First-principles data

Formula; Symmetry; Case; Theory; Remark; Top optical phonon [cm⁻¹]; experiment
ScBN2; #187; -; LDA; without LO-TO splitting; 986; -
Li6PBi; #187; -; PBE; without LO-TO splitting; 470; -
Li5Sb; R32; -; PBE; without LO-TO splitting; 372; -
sulvanite Cu3NbS4; P-43m; +2% uniaxial strain along [001]; PBEsol; without LO-TO splitting; 431; unstrained Cu3NbS4 (P-43m): highest zone-centre phonon 440 cm⁻¹ (infrared reflectivity)
t-tellurium; -; uniaxially strained by +1.6% along [1-100]; PBEsol+D3; without LO-TO splitting; 129; unstrained Te (P3221): highest zone-centre phonon 142 cm⁻¹ (Raman)
TiV2NbO8; #65; -; CHGNet 0.3.0 (machine-learned potential); without LO-TO splitting; 672; -
manganese selenide (MnSe); #194; -; PBE; without LO-TO splitting; 191; -
CsCl-type titanium aluminide; -; -; r2SCAN; without LO-TO splitting; 330; -
NaGaSSe; #187; -; PBE+D3(BJ); without LO-TO splitting; 363; -
RuCuAl4; #129; (001) biaxial strain, ε = -1%; PBE; without LO-TO splitting; 317; -
Cu2TaNbO6; #146; -; PBE; without LO-TO splitting; 786; -
RuSi2; #225; fixed CoSi2 cell; PBE; without LO-TO splitting; 380; -
CuPt-ordered InGaP2; #160; at 4.5 GPa; PBEsol; without LO-TO splitting; 379; InGaP2 (alloy, F-43m) at ambient pressure: highest zone-centre phonon 372 cm⁻¹ (infrared transmission)
Hg5Se4Te; #119; uniaxially strained by -2% along [001]; PBEsol; without LO-TO splitting; 166; -
CaPt2Cd; #225; -; PET-OMat-S (machine-learned potential); without LO-TO splitting; 222; -
VFe5Sn2Ge2; #8; -; MACE-MPA-0 (machine-learned potential); without LO-TO splitting; 215; -